Calculated properties

formula & symmetry & theory & result & measured \\
\hline
YNi2Si2 & I4/mmm & PBE & atomic volume 15.1 Å^3/atom & volume = 14.97 Å³/atom (diffraction) \\
rhombohedral RuCo$_3$GeSi$_3$ & No. 146 & PBEsol & formation energy -0.58 eV atom⁻¹ & - \\